At the PBE+D3(BJ) level, TaSbI in P-6m2 shows a volume of 25.3 Å³/atom.
According to PET-MAD-S 1.6 (machine-learned potential), ZrTiSe₄ in P4̄m2, tetragonal has a volume of 23.2 Å³/atom. As measured, ZrTiSe4 (P2/m) has a volume of 23.13 Å³/atom (diffraction).
According to MACE-MPA-0 (machine-learned potential), HfOs₂ in P6₃/mmc, hexagonal (-0.75% uniaxial strain along [11-20]) has a volume of 16.8 Å³/atom.
At the GGA-PBE level, Mo5Ge3 in I4/mcm shows a volume of 15.3 Å³/atom.
According to GGA-PBE, Al (at 3 GPa) has a volume of 15.9 Å³/atom. Measurements on Al (Fm-3m) at ambient pressure find a volume of 16.41 Å³/atom (diffraction).
According to GGA-PBEsol, Sr₂ZnN₂ in I4/mmm, tetragonal (+2% biaxial strain in the (100) plane) has a volume of 19.2 Å³/atom. Experiment gives unstrained Sr2ZnN2 (I4/mmm) a volume of 19.24 Å³/atom (diffraction).
According to PET-MAD-S 1.6 (machine-learned potential), TaNbN₂ in Pmm2, orthorhombic (-1.2% biaxial strain in the (100) plane) has a volume of 10.6 Å³/atom.
At the GGA-PBEsol level, Mo₂CoNiSi₂ in R3̄m, rhombohedral (+2% biaxial strain in the (0001) plane) shows a volume of 14.5 Å³/atom.
At the MACE-MPA-0+D3(BJ) (machine-learned potential) level, Zn₃InGaO₆ in R3m, rhombohedral (+3.6% biaxial strain in the (0001) plane) shows a volume of 12.6 Å³/atom.
At the revPBE level, Sr4As2O in I4/mmm shows a volume of 28.8 Å³/atom.
According to MACE-MPA-0 (machine-learned potential), Y₂Ti₂O₅Se₂ in I4/mmm, tetragonal (at 4 GPa) has a volume of 15.5 Å³/atom.
At the PET-OMat-S (machine-learned potential) level, NaMo6Se8 in R-3 (at 8 GPa) shows a volume of 18.7 Å³/atom. In the lab, NaMo6Se8 (R-3) at ambient pressure shows a volume of 20.66 Å³/atom (300 K, diffraction).
According to GGA-PBEsol, Sb₁₀Te₃ in R3̄m, rhombohedral (-3% biaxial strain in the (0001) plane) has a volume of 29.7 Å³/atom. When unstrained Sb10Te3 (R-3m) is measured, the volume is 30.84 Å³/atom (293 K, diffraction).
According to GGA-PBE, marcasite-type FeSe₂ has a volume of 16.7 Å³/atom. In experiments on it, the volume is 16.61 Å³/atom (diffraction).
At the GGA-PBE level, La₃AgSiS₇ in P6₃, hexagonal (-0.5% biaxial strain in the (0001) plane) shows a volume of 23.0 Å³/atom. In the lab, unstrained La3AgSiS7 (P63) shows a volume of 22.67 Å³/atom (293 K, diffraction).
According to LAK, Fe₂Mn in I4/mmm, tetragonal (-4.5% uniaxial strain along [110]) (remark: doubtful) has a volume of 14.0 Å³/atom.
At the PET-OMat-S (machine-learned potential) level, Pb4Te3Se in R3m shows a volume of 34.8 Å³/atom.
According to r²SCAN, ilmenite ZnSnO₃ has a volume of 11.4 Å³/atom.
According to revPBE, LiPd in P6̄m2, hexagonal has a volume of 14.5 Å³/atom. Experimentally, LiPd (P-6m2) has a volume of 13.70 Å³/atom (diffraction).
According to PBEsol+D3, GaBNP in P6̄m2, hexagonal has a volume of 14.7 Å³/atom.
According to r²SCAN, VCoSi in F-43m (+3% biaxial strain in the (001) plane) has a volume of 13.5 Å³/atom. Experiment gives unstrained VCoSi (Pnma) a volume of 12.23 Å³/atom (293 K, diffraction).
At the GGA-PBE level, Ni₃Au₂Cd₃ in Pmmm, orthorhombic shows a volume of 16.0 Å³/atom.
According to DFT-LDA, MoAg in Cmmm, orthorhombic (+0.8% biaxial strain in the (001) plane) has a volume of 15.5 Å³/atom.
According to DFT-LDA, YScN₂ in I4₁/amd, tetragonal has a volume of 12.5 Å³/atom.
According to PBE+D3(BJ), Cd₃HgS₂Se₂ in Pmm2, orthorhombic (-1.5% biaxial strain in the (100) plane) has a volume of 26.7 Å³/atom.
According to MACE-MPA-0 (machine-learned potential), Hf₂NbNiSi₄ in Pm, monoclinic has a volume of 15.4 Å³/atom.
At the GGA-PBEsol level, Sn₂PbSi in P4̄m2, tetragonal shows a volume of 32.0 Å³/atom.
According to GFN1-xTB (tight binding), GeSi₂C₃ in P6₃mc, hexagonal (-0.8% biaxial strain in the (11-20) plane) has a volume of 11.5 Å³/atom.
At the GGA-PBE level, LiAgO in F4̄3m, cubic shows a volume of 13.2 Å³/atom.
At the GGA-PBEsol level, Ge5Si7 in Cm (-1% biaxial strain in the (001) plane) shows a volume of 21.0 Å³/atom.
At the PBE+rVV10L level, fcc Ge shows a volume of 19.6 Å³/atom. Measurements on Ge (Fd-3m) find a volume of 22.64 Å³/atom (298 K, diffraction).
According to GGA-PBEsol, CoNi₂Sn₆ in I4/mmm, tetragonal (-1.6% biaxial strain in the (001) plane) has a volume of 19.2 Å³/atom.